* LiMgPdSn-type MnFeCoSi: DFT (r2SCAN) magnetization 1.64 T, spin polarization of the density of states at the Fermi level -26 % [experiment: saturation moment per atom 0.8825 μB (single crystal, 50 K, magnetometry)]
* La<sub>2</sub>PtSe (P6<sub>3</sub>/mmc, No. 194): r2SCAN+rVV10 formation energy -1.66 eV atom⁻¹